{"formula": "ClRhTe", "sg": "P63/mmc", "xc": "r2SCAN+rVV10", "V/N [Å³ per atom]": 24.6}
{"formula": "BaBi2Rh3", "sg": "P6/mmm", "xc": "DFT (r2SCAN)", "V/N [Å³ per atom]": 22.8}
{"formula": "Lu4O5S", "sg": "P-3m1", "xc": "DFT (PBE)", "V/N [Å³ per atom]": 14.3}
{"formula": "AgSnSr", "sg": "P63/mmc", "xc": "DFT (r2SCAN)", "V/N [Å³ per atom]": 28.9}
{"formula": "potassium yttrium sulfate", "sg": "P-3m1", "xc": "hybrid DFT (HSE06)", "V/N [Å³ per atom]": 16.9}
{"formula": "F6GaTl3", "sg": "R-3", "xc": "DFT (PBE)", "V/N [Å³ per atom]": 19.2}
{"formula": "Br2ClRb", "sg": "P4/mmm", "xc": "DFT (r2SCAN)", "V/N [Å³ per atom]": 43.1}
{"formula": "Cl4CrNa2", "sg": "P21/c", "xc": "DFT (r2SCAN)", "V/N [Å³ per atom]": 22.5, "observed": "volume 22.69 Å³/atom (diffraction)"}
{"formula": "Au3Ca5", "sg": "I4/mcm", "xc": "DFT (PBE)", "V/N [Å³ per atom]": 28.3, "observed": "volume 27.83 Å³/atom (diffraction)"}
{"formula": "palladium(II) bromide", "sg": "R-3m", "xc": "r2SCAN+rVV10", "V/N [Å³ per atom]": 25.1, "observed": "PdBr2 (C2/c): volume 27.39 Å³/atom (diffraction)"}
{"formula": "AlHSe", "sg": "P21/m", "xc": "DFT (r2SCAN)", "V/N [Å³ per atom]": 18.1}
{"formula": "cesium arsenide", "sg": "I4/mcm", "xc": "r2SCAN+rVV10", "V/N [Å³ per atom]": 70.2, "observed": "Cs3As (P63cm): volume 46.77 Å³/atom (293 K, diffraction)"}
{"formula": "AuCuI4", "sg": "P42/mcm", "xc": "hybrid DFT (HSE06)", "V/N [Å³ per atom]": 57.3}
{"formula": "murdochite (Cu6O8Pb)", "xc": "DFT (r2SCAN)", "V/N [Å³ per atom]": 13.1}
{"formula": "manganese tungstate", "sg": "Cc", "xc": "r2SCAN+U", "V/N [Å³ per atom]": 11.8, "observed": "MnWO4 (P2/c): volume 11.58 Å³/atom (diffraction)"}
{"formula": "sodium hexafluoroniobate", "sg": "P42nm", "xc": "DFT (PBE)", "V/N [Å³ per atom]": 18.1}
{"formula": "Ba2ThHfO6", "sg": "C2/m", "xc": "DFT (r2SCAN)", "V/N [Å³ per atom]": 16.4}
{"formula": "AuK2O", "sg": "Pnnm", "xc": "DFT (r2SCAN)", "V/N [Å³ per atom]": 23.7}
{"formula": "Ac2BeO4", "sg": "C2/m", "xc": "hybrid DFT (HSE06)", "V/N [Å³ per atom]": 14.1}
{"formula": "As2Mg2Yb", "sg": "P-3m1", "xc": "DFT (r2SCAN)", "V/N [Å³ per atom]": 22.8}
{"formula": "BaBi2O6", "sg": "P-31m", "xc": "DFT (PBE)", "V/N [Å³ per atom]": 18.1}
{"formula": "BeOs3V2", "sg": "P-3m1", "case": "without spin polarization", "xc": "DFT (r2SCAN)", "V/N [Å³ per atom]": 12.8}
{"formula": "Co3NPt", "sg": "P63/mmc", "xc": "DFT (r2SCAN)", "V/N [Å³ per atom]": 11.0}
{"formula": "CsO6RuTe", "sg": "Imma", "xc": "r2SCAN+rVV10", "V/N [Å³ per atom]": 14.5}